AlAgSeS (P3m1) / SevenNet-0 (machine-learned potential) / mean atomic volume: 20.3 Å³ per atom
Au₂HfTi (P4mm) / OFR2 / mean atomic volume: 17.7 Å³ per atom
MnOZr₃ (Pm-3m), -3% uniaxial strain along [110] / CHGNet 0.3.0 (machine-learned potential) / elastic strain energy: 4.786 meV/atom / σ (uniaxial, tension positive): -2.735 GPa
PbCl₄ (lead(IV) chloride) (C2/c) / MACE-MPA-0+D3(BJ) (machine-learned potential) / mean atomic volume: 30.3 Å³ per atom; vs lab value: volume = 30.40 Å³/atom (150 K, diffraction)
HfPt₆Si₄ (P-6m2) / PET-OMat-S (machine-learned potential) / softest optical mode frequency at q = 0 (negative if unstable): 36.01 cm-1
BiGa₃In₃P₅ (Cm) / HSEsol / electron band mass: 0.09 mₑ
Pt₆VW (P-6m2) / HISS+SOC / calculated bandgap: 0.00 eV
BrCd₂ClF₄Rb₂ (I4mm), at 2 GPa / r²SCAN / mean atomic volume: 21.2 Å³ per atom
Ta5W (Cmmm) / GGA-PBEsol / electronic DOS in a window of about ±0.2 eV centered on the Fermi energy: 1.110 states/eV per atom / orientationally averaged unscreened plasma frequency: 7.458 eV / ρ × λ (directional average): 5.481 10⁻¹⁶ Ω m²
SrZnO₂ (strontium zinc oxide) (Pnma) / r²SCAN / mean atomic volume: 13.7 Å³ per atom; vs lab value: volume = 13.90 Å³/atom (diffraction)
Li8Al (I4/mmm) / HSE03 / calculated bandgap: 0.00 eV
BaCaMo₄O₈ (Amm2), +1.2% uniaxial strain along [001] / DFT-LDA / electronic DOS in a window of about ±0.4 eV centered on the Fermi energy: 0.325 states/eV per atom
AlNaTe₂ (I-42d) / r²SCAN / formation energy per atom: -0.84 eV per atom
Cs₂MgPbSe₄ (I-42m) / MS-B86bl / hole effective mass mh* harmonically averaged over directions: 0.858 mₑ
In₂Se₄Sr (I422) / rMS-RPBEl / formation energy per atom: -0.94 eV per atom
Ga4AlP2As3 (R3m) / GGA-PBEsol / compression modulus: 76 GPa
C₂LaLu (R-3m), on the lattice of LuLaO2 / GGA-PBEsol / ρλ figure of merit for c-axis transport: 7.262 10⁻¹⁶ Ω m²
HgSe₃Te₂Zn₄ (R3m) / r2SCAN+rVV10 / formation energy per atom: -0.57 eV per atom
C₂SiTi₂V (P-6m2) / MS-B86bl / electronic DOS in a window of about ±0.4 eV centered on the Fermi energy: 0.403 states/eV per atom
AlAs₃GaIn₂P (Cm) / MACE-MPA-0 (machine-learned potential) / ω_max(Γ) of the simulation cell: 375.4 cm-1 / enthalpy of mixing ΔH_mix from the Fmm2 end members In₂Al₂PAs₃ and In₂Ga₂PAs₃: 1.490 meV/atom
GaPdRuTi (I-4m2), on the lattice of ZrRuPdGa / GGA-PBEsol (remark: doubtful: two programs disagree under PBEsol) / basal-plane ρλ: 102.3 10⁻¹⁶ Ω m²
As₂SSc₃ (Immm), at 20 GPa / HISS / mean atomic volume: 16.7 Å³ per atom
BaZrV2O8 (P-3m1) / PET-OMat-S (machine-learned potential) / GH: 26.92 GPa / Hill-averaged Young's modulus: 70.61 GPa / C11: 118.8 GPa / C12: 60.22 GPa / C13: 34.38 GPa / C33: 84.21 GPa
Ni₂Ge (dinickel germanide) (P6₃/mmc), +2% biaxial strain in the (0001) plane / PET-OMat-S (machine-learned potential) / softest optical mode frequency at q = 0 (negative if unstable): 71.48 cm-1